First-principles data

1. CoB2O4 (C2/c): HSE06 (remark: not the ground state) V/N 7.9 Å³ per atom
2. YCuSnSe$_2$S (No. 9), -1.2% (100) biaxial strain: PBEsol V/N 21.9 Å³ per atom
3. InGa$_2$Sb$_3$ (No. 12): PET-OMAD-S (machine-learned potential) V/N 30.7 Å³ per atom
4. Tl2SCl6 (Fm-3m): PET-OMAD-S (machine-learned potential) V/N 24.7 Å³ per atom
5. BeZn3Se2Te2 (Pmm2): PBEsol V/N 23.6 Å³ per atom
6. PtGe$_2$ (platinum digermanide) (No. 225): optB86b-vdW V/N 18.4 Å³ per atom; vs experiment: PtGe2 (Pnnm): volume 17.39 Å³/atom (diffraction)
7. Rb4H2O2BrCl (Pm): r²SCAN V/N 25.3 Å³ per atom
8. CsCl-type iron monosilicide, +1% (111) biaxial strain: LAK V/N 10.5 Å³ per atom
9. Ag2ZnSiSe4 (I-4): LDA V/N 22.8 Å³ per atom
10. LiCdP (No. 186): optPBE-vdW V/N 19.6 Å³ per atom
11. WPtAl$_2$ (No. 123): AM05+SOC V/N 14.4 Å³ per atom
12. CsHg2GaSe4 (I222): SCAN+rVV10 V/N 31.8 Å³ per atom
13. ZrSnSi$_2$CGe$_3$ (No. 8): PBEsol V/N 19.7 Å³ per atom
14. PdSi2 (Fm-3m): PET-OMat-S (machine-learned potential) V/N 16.3 Å³ per atom
15. Mo$_2$NbIr (No. 131): SevenNet-l3i5 (machine-learned potential) V/N 16.2 Å³ per atom
16. Hf$_8$Ag$_2$CuNi (No. 139): r²SCAN V/N 19.3 Å³ per atom